InS, sheet
functional: HSE06
calculated E_g^dir: 3.028 eV

ordered In₀.₂₅Ga₀.₇₅S [P3m1], with the lattice vectors of InGa₃Se₄
functional: HSE06
calculated E_g^dir: 1.428 eV

HfZr2TiO8 [C222], -3% biaxial strain in the (001) plane, other dimensions held
functional: GW (G0W0 from PBE)
calculated E_g^dir: 4.911 eV

YLuAl₂O₆ [I4̄2m]
functional: PBEsol
calculated E_g^dir: 3.767 eV

GeSc₂Se₂Te₂ [I4̄m2], +1.6% biaxial (001) strain at constant perpendicular cell length
functional: HSE06
remark: doubtful: the step to a band edge, which was taken from another method's bands, may not hold here
calculated E_g^dir: 0.996 eV

ordered In₀.₅Ga₀.₅N [P3m1], (0001) biaxial strain, ε = +2%
functional: GW (G0W0 from PBE)
calculated E_g^dir: 0.463 eV
measured: In0.5Ga0.5N (alloy, wurtzite, P63mc): band gap = 1.75 eV (film, 295 K, optical absorption)

GeTiO4 [Cmmm]
functional: GLLB-SC
calculated E_g^dir: 3.072 eV

ordered InTe₀.₅Se₀.₅, isolated sheet
functional: HSE06
calculated E_g^dir: 2.341 eV

ordered Hf₀.₂₅Zr₀.₇₅S₂ [P4̄2m]
functional: GFN1-xTB (tight binding)
calculated E_g^dir: 0.714 eV

B₁₂PbSn [P4/mmm], P = 3 GPa
functional: PBEsol
calculated E_g^dir: 0.783 eV

rhombohedral potassium hexafluoroarsenate
functional: GW (G0W0 from PBE)
calculated E_g^dir: 9.681 eV

PbZrO3 [I4/mcm]
functional: GLLB-SC
calculated E_g^dir: 4.313 eV

GeSiO4 [Cmmm]
functional: PBE0@PBE
calculated E_g^dir: 5.804 eV

ordered In₀.₅Al₀.₅As₀.₅Sb₀.₅ [P3m1], (101̄0) biaxial strain, ε = +1.5%
functional: r²SCAN+D4
calculated E_g^dir: 0.233 eV

LiAuCl₂ [P4/mmm]
functional: PBEsol
calculated E_g^dir: 0.561 eV

In2Ga3Al3N8 [Pm], -3% biaxial strain in the (001) plane
functional: mBJ
calculated E_g^dir: 1.811 eV

hafnium silicate [I4₁md]
functional: r²SCAN
calculated E_g^dir: 3.961 eV

MgCd₂Zn₃O₆ [C222], +3% shear, axes [100] and [010]
functional: PBE
calculated E_g^dir: 0.529 eV

Sr₂TiSnO₆ [P4/mmm]
functional: HSE06
calculated E_g^dir: 3.844 eV

CaMg2Sb2 [P-3m1], -1% uniaxial strain along [11-20]
functional: LDA
calculated E_g^dir: 1.380 eV

ordered Cd₀.₇₅Zn₀.₂₅S [Cm], +2.4% axial strain along [100] at fixed cross-section
functional: HSE06@PBE
calculated E_g^dir: 2.098 eV

GaAl₂As₃ [P3m1]
functional: GW (G0W0 from LDA)
calculated E_g^dir: 1.634 eV

Pb2ZrTiO6 [Amm2], at 10 GPa
functional: revTPSS
calculated E_g^dir: 2.190 eV

ordered WS₀.₅Te₁.₅ [P3m1]
functional: HSE06@PBE
calculated E_g^dir: 1.101 eV